DFT results

crystal & symmetry & system & theory & result & experimental value \\
\hline
monoclinic Sr3RuO6 & P21/c & - & DFT (r2SCAN) & formation energy per atom -2.33 eV/atom & - \\
hexagonal LiBC (lithium borocarbide) & P63/mmc & - & r²SCAN, harmonic & r2SCAN frequency of the lowest optical mode at Γ (negative values denote imaginary frequencies) 178 1/cm; max. phonon frequency at q = 0 (r2SCAN, without NAC) 1183 1/cm; r2SCAN frequency of the softest cell-doubling mode (imaginary shown as negative) 116 1/cm; r2SCAN imaginary soft-mode frequency (most negative value, 0 if none) 0 1/cm; phonon cutoff frequency from r2SCAN 1277 1/cm; centre of gravity of the r²SCAN vibrational density of states 637 1/cm & highest zone-centre phonon = 1172 cm⁻¹ (powder, 295 K, micro-Raman) \\
γ-Nb4N3 & I4/mmm & - & DFT (r2SCAN) & line resistivity at 8 nm linewidth and 300 K (square cross-section, r2SCAN with any spin-orbit coupling correction) 45.6 micro-ohm cm; r2SCAN Drude scattering time τ of electrons at room temperature, including any SOC correction 4.5 fs; phonon-limited resistivity at 77 K from the Ziman formula (r2SCAN, including any spin-orbit correction) 5.20 micro-ohm cm; r²SCAN intraband plasma frequency with spin-orbit coupling correction, if any 5.51 eV; phonon-limited temperature coefficient of resistivity α (300 K) 0.383 % per K; resistivity along the most resistive direction divided by that along the least resistive (r²SCAN, any spin-orbit correction included) 1.29 & - \\
tetragonal barium dioxide & - & - & Boltzmann equation in the hybrid HSE06 & mean relative phonon linewidth at room temperature (BTE, HSE06) 28.19 % & - \\
trigonal V5Mo & P-3m1 & - & r²SCAN, with independent particles & imaginary part of the film's refractive index at 365 nm 3.50; film refractive index at 365 nm 3.73 & - \\
CaCu3Mn2Ru2O12 & C2/m & (100) surface & DFT (r2SCAN) & specific surface energy 1.40 J/m^2 & - \\
monoclinic Cu2SiSe3 & Cc & - & r²SCAN+rVV10 & κ_L along the highest-κ direction at room temperature (r2SCAN, BTE) 4.19 W/m-K & - \\
tetragonal Zr4Cu3 & I4/mmm & - & DFT (r2SCAN) & rigidity modulus 43 GPa; Young's modulus (Y) 115 GPa & - \\